{"compound": "Ca2SiS4 (calcium thiosilicate)", "space_group": "Ama2, orthorhombic", "system": "O_i (q = 0) center, supercell of 28 atoms", "method": "GGA-PBEsol", "calculated maximum gap around the Fermi energy [eV]": 2.487, "calculated energy gap between occupied and unoccupied states [eV]": 2.487}
{"compound": "CaY2ZrO6", "space_group": "R3, rhombohedral", "method": "GGA-PBEsol", "calculated maximum gap around the Fermi energy [eV]": 4.579, "calculated energy gap between occupied and unoccupied states [eV]": 4.579}
{"compound": "Al5As2Sb3", "space_group": "Cm, monoclinic", "system": "V_Al (q = 0) center (site 2 of 5), supercell of 70 atoms", "method": "r²SCAN", "calculated maximum gap around the Fermi energy [eV]": 1.390, "calculated energy gap between occupied and unoccupied states [eV]": 0.000}
{"compound": "Zn2SiO4 (zinc silicate)", "space_group": "I-42d, tetragonal", "system": "Sn_Zn center, 1 out of 8", "method": "HSE", "calculated maximum gap around the Fermi energy [eV]": 2.861, "calculated energy gap between occupied and unoccupied states [eV]": 2.861, "experimental value": "undoped Zn2SiO4 (willemite, R-3): band gap = 5.4 eV"}
{"compound": "Sc2S3 (scandium(III) sulfide)", "space_group": "Fddd, orthorhombic", "system": "Ge_S center (site 2 of 2), 1 out of 24", "method": "HSE", "calculated maximum gap around the Fermi energy [eV]": 0.878, "calculated energy gap between occupied and unoccupied states [eV]": 0.878, "cell spin magnetic moment [μ_B]": 2, "largest atomic spin magnetic moment [μ_B]": 0.718, "experimental value": "undoped Sc2S3 (Fddd): band gap = 2.53 eV (powder, diffuse reflection spectroscopy)"}
{"compound": "MgTiIrGa", "space_group": "F-43m, cubic", "system": "Ta_Ti center, 1 out of 16", "method": "AM05", "calculated maximum gap around the Fermi energy [eV]": 0.997, "calculated energy gap between occupied and unoccupied states [eV]": 0.000}
{"compound": "MgCd3Se2Te2", "space_group": "P3m1, trigonal", "system": "S_Se center (site 1 of 4), 1 out of 12", "method": "HSEsol", "calculated maximum gap around the Fermi energy [eV]": 1.102, "calculated energy gap between occupied and unoccupied states [eV]": 1.102}
{"compound": "Sr2AlNbO6 (strontium aluminum niobate)", "space_group": "Fm-3m, cubic", "method": "HSE", "calculated maximum gap around the Fermi energy [eV]": 4.554, "calculated energy gap between occupied and unoccupied states [eV]": 4.554}
{"compound": "wollastonite-type calcium metagermanate", "system": "Sc_Ca center (site 3 of 3), 1 out of 6", "method": "GGA-PBEsol", "calculated maximum gap around the Fermi energy [eV]": 3.240, "calculated energy gap between occupied and unoccupied states [eV]": 0.000}
{"compound": "In3Ga2Sb5", "space_group": "Cm, monoclinic", "system": "V_Sb (q = 0) center (next to 1 Ga and 3 In), supercell of 30 atoms", "method": "HSE", "calculated maximum gap around the Fermi energy [eV]": 0.274, "calculated energy gap between occupied and unoccupied states [eV]": 0.000}
{"compound": "Al3As2Sb", "space_group": "P63mc", "method": "HSEsol", "calculated maximum gap around the Fermi energy [eV]": 1.371, "calculated energy gap between occupied and unoccupied states [eV]": 1.371}
{"compound": "Mg5Zn3O8", "space_group": "P2/m, monoclinic", "system": "Ag_Mg center (site 3 of 3), 1 out of 10", "method": "PBE0", "remark": "doubtful", "calculated maximum gap around the Fermi energy [eV]": 1.861}
{"compound": "MgMn2O4", "space_group": "Fddd", "method": "M06-HF", "calculated maximum gap around the Fermi energy [eV]": 11.82, "calculated energy gap between occupied and unoccupied states [eV]": 11.82, "largest atomic spin magnetic moment [μ_B]": 3.753}
{"compound": "SnBiSe", "space_group": "P3m1, trigonal", "method": "HSE", "calculated maximum gap around the Fermi energy [eV]": 0.203, "calculated energy gap between occupied and unoccupied states [eV]": 0.203}
{"compound": "HfS3 (hafnium trisulfide)", "space_group": "P21/m, monoclinic", "system": "Rh_Hf center, 1 out of 8", "method": "DD-r2SCANH", "calculated maximum gap around the Fermi energy [eV]": 1.265, "cell spin magnetic moment [μ_B]": 1, "largest atomic spin magnetic moment [μ_B]": 0.133, "experimental value": "undoped HfS3 (monoclinic P2_1/m, P21/m): band gap = 2.45 eV (single crystal, UV-VIS absorption)"}
{"compound": "Cu2InAlO4", "space_group": "Imm2, orthorhombic", "system": "Zn_In center, 1 out of 4", "method": "HSE", "remark": "doubtful: the run may have ended in a false, metastable or unconverged electronic or spin state", "calculated maximum gap around the Fermi energy [eV]": 1.706, "calculated energy gap between occupied and unoccupied states [eV]": 0.000, "largest atomic spin magnetic moment [μ_B]": 0.289}
{"compound": "CuBS2", "space_group": "I-42d", "method": "HSE", "calculated maximum gap around the Fermi energy [eV]": 2.749, "calculated energy gap between occupied and unoccupied states [eV]": 2.749, "experimental value": "optical gap = 3.61 eV (at an unstated temperature, by diffuse reflectance, on a powder)"}
{"compound": "CdZn5S5Se", "space_group": "R3, rhombohedral", "system": "Se_S (q = 0) center (site 3 of 3), supercell of 48 atoms", "method": "HSE", "calculated maximum gap around the Fermi energy [eV]": 2.889, "calculated energy gap between occupied and unoccupied states [eV]": 2.889}
{"compound": "rock-salt yttrium nitride", "method": "HSE12s", "calculated maximum gap around the Fermi energy [eV]": 1.206, "calculated energy gap between occupied and unoccupied states [eV]": 1.206, "experimental value": "band gap = 1.5 eV"}
{"compound": "pyrochlore calcium pyroniobate", "system": "Rh_Nb center, 1 out of 8", "method": "DD-r2SCANH", "calculated maximum gap around the Fermi energy [eV]": 1.456, "calculated energy gap between occupied and unoccupied states [eV]": 0.719, "cell spin magnetic moment [μ_B]": 2, "largest atomic spin magnetic moment [μ_B]": 1.092, "experimental value": "undoped Ca2Nb2O7 (phase not stated): band gap = 4.3 eV (powder)"}
{"compound": "α-NiMoO4", "space_group": "C2/m", "method": "GW (G₀W₀@r2SCAN)", "calculated maximum gap around the Fermi energy [eV]": 3.754, "calculated energy gap between occupied and unoccupied states [eV]": 3.754, "experimental value": "band gap = 2.2 eV"}
{"compound": "AgAlGeSe4", "space_group": "I-4, tetragonal", "system": "Br_Se center, 1 out of 20", "method": "HSE", "calculated maximum gap around the Fermi energy [eV]": 0.969, "calculated energy gap between occupied and unoccupied states [eV]": 0.969, "cell spin magnetic moment [μ_B]": 1, "largest atomic spin magnetic moment [μ_B]": 0.236, "experimental value": "undoped AgAlGeSe4 (phase not stated): band gap = 2.02 eV"}
{"compound": "Sr2ZnO3", "space_group": "Pnma, orthorhombic", "method": "HISS", "calculated maximum gap around the Fermi energy [eV]": 5.221, "calculated energy gap between occupied and unoccupied states [eV]": 5.221}
{"compound": "Cs3RbAu2Sb2", "space_group": "Pm, monoclinic", "system": "Se_Sb center (site 2 of 2), 1 out of 8", "method": "HSE", "calculated maximum gap around the Fermi energy [eV]": 1.023, "largest atomic spin magnetic moment [μ_B]": 0.052}
{"compound": "Hf2SnSe5Te", "space_group": "Cm, monoclinic", "system": "Sn_Hf (q = 0) center (next to 5 Se and 1 Te), supercell of 27 atoms", "method": "HSE06+D3(BJ)", "calculated maximum gap around the Fermi energy [eV]": 0.297, "calculated energy gap between occupied and unoccupied states [eV]": 0.297}
{"compound": "HfSn3S8", "space_group": "Pm, monoclinic", "method": "DD-PBE0", "calculated maximum gap around the Fermi energy [eV]": 1.110, "calculated energy gap between occupied and unoccupied states [eV]": 1.110}
{"compound": "InGa3As4", "space_group": "I-42m", "system": "Ge substituting for Ga (site 2 of 2), 1 in 12", "method": "r²SCAN", "calculated maximum gap around the Fermi energy [eV]": 0.432, "calculated energy gap between occupied and unoccupied states [eV]": 0.000, "experimental value": "In0.25Ga0.75As (alloy, F-43m): band gap = 1.18 eV (film, strained on GaAs, optical measurement)"}
{"compound": "LiSbS2", "space_group": "R-3", "system": "Zn substituting for Li, 16.7% Zn", "method": "HSE", "calculated maximum gap around the Fermi energy [eV]": 1.329, "calculated energy gap between occupied and unoccupied states [eV]": 0.000}
{"compound": "Sc6MoO12", "space_group": "R-3, rhombohedral", "method": "HSE", "calculated maximum gap around the Fermi energy [eV]": 3.962, "calculated energy gap between occupied and unoccupied states [eV]": 3.962}
{"compound": "InGa4Al3N8", "space_group": "Pm, monoclinic", "system": "O_N center (site 3 of 8), 1 out of 16", "method": "HSE", "calculated maximum gap around the Fermi energy [eV]": 2.538, "calculated energy gap between occupied and unoccupied states [eV]": 0.000}
{"compound": "SnPtO4", "system": "V_O (q = 0) center (next to 1 Pt and 2 Sn) in a sheet, supercell of 36 atoms", "method": "HSE", "calculated maximum gap around the Fermi energy [eV]": 2.904, "calculated energy gap between occupied and unoccupied states [eV]": 2.904}
{"compound": "Mg2Cd2Zn3S7", "space_group": "P1, triclinic", "method": "TASK", "calculated maximum gap around the Fermi energy [eV]": 3.663, "calculated energy gap between occupied and unoccupied states [eV]": 3.663}